First-principles data

[r²SCAN] Cs₂HgSn₃S₈ (P2₁2₁2₁): formation enthalpy = -0.75 eV atom⁻¹
[B3LYP] beta-uranium trioxide: calculated Eg^dir = 3.54 eV; vs experiment: band gap = 2.17 eV (experimental value quoted from Idriss)
[rev-vdW-DF2] lime (calcium oxide): isotropic modulus of rigidity = 79.9 GPa, isotropic Young's modulus = 194 GPa, ν (polycrystalline) = 0.212, elastic stiffness constant C11 = 225 GPa, elastic stiffness constant C12 = 55.8 GPa, elastic stiffness constant C13 = 55.8 GPa; vs experiment: shear modulus = 81.4 GPa (rock salt, 298 K, Hill average of single-crystal constants, ultrasonic pulse), Young's modulus = 200 GPa (ceramic), Poisson's ratio = 0.218 (rock salt, single crystal, 298 K, Hill average from single-crystal constants, ultrasonic pulse), C11 = 219.4 GPa (Brillouin scattering), C12 = 59 GPa (NaCl type, single crystal, 298 K, adiabatic)
[LAK] A15 trichromium silicide: volume = 12.7 Å³ per atom; vs experiment: volume = 11.81 Å³/atom (diffraction)